beta-Ge3N4, under 5 GPa by r²SCAN (remark: without LO-TO splitting) => ω_max(Γ) 945 cm⁻¹ [experiment: Ge3N4 (Fd-3m) at ambient pressure: highest zone-centre phonon 856 cm⁻¹ (powder, Raman spectroscopy)]